Calculated properties

| formula | space group | method | result | measured |
|---|---|---|---|---|
| Lu5In3 | P63/mcm | r2SCAN+rVV10 | E_f -0.45 eV atom⁻¹ | - |
| rock-salt HfN | Fm-3m | r2SCANh | volume 11.5 A^3/atom | volume = 11.53 Å³/atom (diffraction) |
| A15 V3Ge | Pm-3n | r2SCANh | net magnetization 0.11 μB/atom | - |
| Ca3Fe2Si3O12 | Ia-3d | HSE06+D3 | E_f -2.89 eV atom⁻¹ | formation enthalpy = -5758.9 kJ/mol, or -2.9843 eV/atom (andradite, 298 K) |